{"formula": "Rb2SBr3I3", "sg": "R3m", "case": "+1.5% shear strain between [0001] and [1-100]", "xc": "GLLB-SC", "hole mass (harmonic mean over directions) [m_e]": 0.926}
{"formula": "Al₃N₂As", "sg": "P3m1", "xc": "PET-MAD-S 1.6 (machine-learned potential)", "elastic constant C44 [GPa]": 67.61}
{"formula": "AgCuHgI₄", "sg": "P222", "xc": "DFT-PBEsol", "calculated band gap [eV]": 0.8}
{"formula": "HfNbN₂", "sg": "P6̄m2", "case": "+1.5% biaxial strain in the (0001) plane", "xc": "DFT-PBE", "volume [Å³/atom]": 11}
{"formula": "cristobalite-type BPO₄", "sg": "I4̄", "case": "-1.5% uniaxial strain along [110]", "xc": "RPBE", "mean electronic relative permittivity": 2.593, "long-wavelength refractive index (mean over directions)": 1.610, "expt.": "unstrained BPO4 (high-cristobalite type, I-4): refractive index 1.597 (at 589 nm, mean index); unstrained BPO4 (tetragonal I-4): electronic permittivity 2.7 (single crystal, in the basal plane, 300 K, FTIR reflectivity)"}
{"formula": "MnFeCo₂Ni₄", "sg": "Pmm2", "case": "-2% uniaxial strain along [100]", "xc": "DFT-PBEsol", "calculated band gap [eV]": 0.0}
{"formula": "ScGaInAlO₆", "sg": "Cm", "case": "+0.8% uniaxial strain along [010]", "xc": "DFT-PBEsol", "lattice constant a [Å]": 12.77, "lattice constant b [Å]": 3.196, "lattice constant c [Å]": 5.938, "density [g/cm³]": 4.938, "mean distance to the nearest neighbour [Å]": 1.868, "shortest distance from Ga to its first shell of neighbours [Å]": 1.830}
{"formula": "AgCu₅I₆", "sg": "Pm", "case": "+0.75% uniaxial strain along [010]", "xc": "DFT-PBE", "longest distance from I to its first shell of neighbours [Å]": 2.825, "mean transverse strain [%]": -0.250}